Computed values

Within DFT-r2SCAN, MgNaBO$_{3}$ (space group C2/c) is found to have a volume of 10 Å³/atom. In experiments on MgNaBO3 (C2/c), the volume is 10.02 Å³/atom (295 K, diffraction).
Within DFT-r2SCAN, PdAg$_{2}$Cl$_{6}$ (space group P$\bar{3}$1m) is found to have a density of 4.49 g/cm³ and a cohesive energy of 2.57 eV/atom.
VFeF$_{6}$ (space group R$\bar{3}$) was studied in r2SCAN+U, where its density equals 3.66 g/cm³ and its energy above competing phases equals 1 meV/atom.
Within DFT-r2SCAN, BaCaTc2O6 (space group Pmc21) is found to have a net magnetic moment of 0.0 μB/atom.
Within DFT-r2SCAN, EuOF (europium oxyfluoride) (space group R$\bar{3}$m) is found to have a density of 7.37 g/cm³, an energy above competing phases of -53 meV/atom and a cohesive energy of 5.59 eV/atom. Measurements on EuOF (phase not stated) find a density of 7.37 g/cm³.
SnCl$_{2}$ (stannous chloride) (space group P2$_{1}$/c) was studied in r2SCAN+rVV10, where its density equals 3.51 g/cm³ and its cohesive energy equals 3.23 eV/atom. As measured, SnCl2 (Pnma) has a density of 3.95 g/cm³ (given as specific gravity) and a cohesive energy of 3.008 eV per atom (enthalpy of atomisation at 298.15 K).
BiSrRb (space group P$\bar{6}$m2) was studied in DFT-r2SCAN, where its volume equals 52 Å³/atom.
Within DFT-r2SCAN, SnMnF$_{6}$ (space group R$\bar{3}$) is found to have a net magnetic moment of 0.0 μB/atom.
Within r2SCAN+rVV10, NaLiGeS3 (space group Cc) is found to have a formation energy of -1.0 eV/atom.
Within PBEsol, at 300 K with vibrations, PbMgO3 (space group R3c) is found to have a volume at 300 K with vibrations by PBEsol of 12.28 Å³ per atom.
PtUAs (space group P$\bar{3}$m1) was studied in DFT-r2SCAN, where its energy above competing phases equals -17 meV/atom and its states at Fermi level equals 0.62 per eV per atom.
Within DFT-PBEsol, PbTl$_{2}$O$_{2}$ (space group R$\bar{3}$m) is found to have a volume of 21 Å³/atom.
B-V2O5 (space group C2/c) was studied in r2SCAN+U, where its volume equals 10 Å³/atom. In the lab, V2O5 (Pmmn) shows a volume of 12.80 Å³/atom (292 K, diffraction).
Within DFT-r2SCAN, GdCeAs (space group I4/mmm) is found to have a net magnetic moment of 2.3 μB/atom.
NaLi$_{5}$C$_{3}$O$_{9}$ (space group P1) (compare: mixture) was studied in RPBE, where its volume in RPBE equals 10.97 Å³ per atom and its formation energy in RPBE equals -1.757 eV per atom.
Mo$_{2}$AuRbF$_{6}$ (space group Fm$\bar{3}$m) was studied in r2SCAN+U, where its formation energy equals -2.1 eV/atom.
ZrGeTe$_{3}$ (space group Pnma) was studied in DFT-HSE06, where its calculated least direct gap equals 0.42 eV.
Within DFT-r2SCAN, AlSi$_{3}$C$_{4}$H (space group P$\bar{3}$m1) is found to have a net magnetic moment of 0.0 μB/atom.
Na$_{2}$O$_{2}$ (sodium peroxide) (space group P6$_{3}$/mmc) was studied in DFT-r2SCAN, where its shear modulus equals 32 GPa and its Young's modulus equals 80 GPa.
Be$_{3}$WB$_{2}$ (space group P6/mmm) was studied in DFT-r2SCAN, where its calculated band gap equals 0.0 eV.
Pt$_{2}$RbTe$_{3}$ (space group R$\bar{3}$m) was studied in DFT-PBE, where its formation energy equals -0.6 eV/atom.
Within DFT-r2SCAN, ThCr2Si2-type Co$_{2}$TlSe$_{2}$ is found to have a gain of the lowest order found, collinear or not, over the try's own of 0.0 meV per magnetic atom, a gain of a non-collinear order with the crystal held of 0.0 meV per magnetic atom, a gain of a non-collinear order over the lowest collinear one of 0.0 meV per magnetic atom, a gain of a non-coplanar order over the lowest flat or collinear one of 0.0 meV per magnetic atom, a lead of the lowest order, collinear or not, over parallel spins of 9 meV per magnetic atom and a magnetisation with spins free to turn of 0.00 T.
AcCs$_{2}$Br$_{5}$ (space group Pnma) was studied in HSEsol, where its calculated least direct gap equals 5.64 eV, its calculated band gap with spin-orbit coupling equals 5.46 eV, its density equals 4.75 g/cm³ and its energy above competing phases equals -30 meV/atom.
KVO$_{3}$ (potassium metavanadate) (space group C2/c) was studied in r2SCAN+U, where its volume equals 17 Å³/atom. As measured, KVO3 (Pbcm) has a volume of 15.87 Å³/atom (diffraction).
IrCsSe$_{2}$ (space group P$\bar{3}$m1) was studied in DFT-r2SCAN, where its density equals 7.76 g/cm³, its energy above competing phases equals 27 meV/atom and its cohesive energy equals 3.93 eV/atom.
Within r2SCAN+U, VO (vanadium monoxide) (space group Pmmn) is found to have a magnetisation of 0.00 T and a lead of parallel spins over the best other order of -329.4 meV per magnetic atom.
Within r2SCAN+rVV10, Mn$_{5}$Cd$_{8}$I$_{26}$ (space group P$\bar{1}$) (remark: the magnetic order is undecided) is found to have a net magnetic moment of 0.1 μB/atom.
Within DFT-r2SCAN, Li$_{4}$Sb$_{2}$S$_{5}$ (space group C2/m) is found to have a density of 3.09 g/cm³, an energy above competing phases of 42 meV/atom and a cohesive energy of 3.32 eV/atom.
ThLaTe$_{2}$Cl$_{3}$ (space group Cmcm) was studied in DFT-HSE06, where its calculated least direct gap equals 0.09 eV.
NiMnAc2O6 (space group R-3) was studied in PBE+U, where its density equals 8.77 g/cm³.
Within r2SCAN+rVV10, CuKSe (space group P6$_{3}$/mmc) is found to have a density of 4.27 g/cm³, an energy above competing phases of 11 meV/atom and a cohesive energy of 3.39 eV/atom.
AlLa$_{2}$O$_{3}$N (space group I4mm) was studied in r2SCANh, where its volume equals 13 Å³/atom.